tetragonal MgPt<sub>4</sub>PdSb (P4/mmm) by HSE -> volume 16.8 Å³/atom
orthorhombic Rb<sub>2</sub>TaCl<sub>3</sub>F (Immm) by MACE-MPA-0 (machine-learned potential) (remark: doubtful: it relaxed to a cell whose proportions differ from the given one's by over 8%) -> volume 27.0 Å³/atom
tetragonal HfAu (P4/nmm) by PET-OMAD-S (machine-learned potential) -> volume 18.8 Å³/atom
Sr2GaO4 (I4/mmm) by LAK -> volume 14.0 Å³/atom
hexagonal InSnSb (P6<sub>3</sub>mc), +2.4% strain applied along the [0001] axis by HSE -> volume 30.2 Å³/atom
rhombohedral Bi<sub>3</sub>AsSe<sub>3</sub>Te<sub>3</sub> (R3m) by r2SCAN+D3(BJ) -> volume 30.1 Å³/atom
KLi2CuO2 (I4/mmm) by SevenNet-l3i5 (machine-learned potential) -> volume 13.4 Å³/atom
cubic antiperovskite Mg<sub>3</sub>NSb by GGA-PBEsol -> volume 16.3 Å³/atom
orthorhombic TiTe<sub>3</sub> (Cmcm) by rVV10 -> volume 28.6 Å³/atom
cubic ScCo<sub>2</sub>In (Fm-3m) by MS2 -> volume 14.5 Å³/atom
cubic Li<sub>3</sub>SbS<sub>4</sub> (P-43m), (001) plane strained biaxially by -0.5% by MACE-MPA-0 (machine-learned potential) -> volume 22.3 Å³/atom
tetragonal MgNi (P4/mmm) by PET-OMat-S (machine-learned potential) -> volume 14.0 Å³/atom
AgNiSn (P4/nmm) by r²SCAN -> volume 17.6 Å³/atom
cubic CrRu<sub>3</sub> (Pm-3m) by WC -> volume 13.0 Å³/atom
monoclinic NiAgCu<sub>3</sub>Al<sub>2</sub> (Cm) by BEEF-vdW (remark: doubtful: it relaxed to a cell whose proportions differ from the given one's by over 8%) -> volume 13.6 Å³/atom
InGaN2 (P2/m) by GGA-PBEsol -> volume 11.0 Å³/atom
CuGaO2 (C2/m) by r²SCAN -> volume 11.0 Å³/atom; vs observed: CuGaO2 (R-3m): volume = 11.32 Å³/atom (diffraction)
monoclinic ordered Hg<sub>0.5</sub>Cd<sub>0.5</sub>S (Cm) by r²SCAN -> volume 25.7 Å³/atom
monoclinic BaSbAuTe<sub>3</sub> (P2<sub>1</sub>/m) by GGA-PBEsol -> volume 32.1 Å³/atom
monoclinic Y<sub>2</sub>AlN (C2/m) by HSEsol -> volume 19.6 Å³/atom
Cu2GaBTe4 (I-4), -1% uniaxial strain along [100] by SevenNet-l3i5+D3(BJ) (machine-learned potential) -> volume 24.1 Å³/atom
L12 TaRh3 (Pm-3m), -1.2% uniaxial strain along [110] by PET-OMAD-S (machine-learned potential) -> volume 14.1 Å³/atom; vs observed: unstrained TaRh3 (Pm-3m): volume = 14.38 Å³/atom (diffraction)
monoclinic ordered Mo<sub>0.25</sub>W<sub>0.75</sub>O<sub>3</sub> (Pm), (001) plane strained biaxially by +0.8% by HSE -> volume 14.0 Å³/atom
monoclinic Pb<sub>3</sub>S<sub>2</sub>BrCl (Cm) by HSE -> volume 33.4 Å³/atom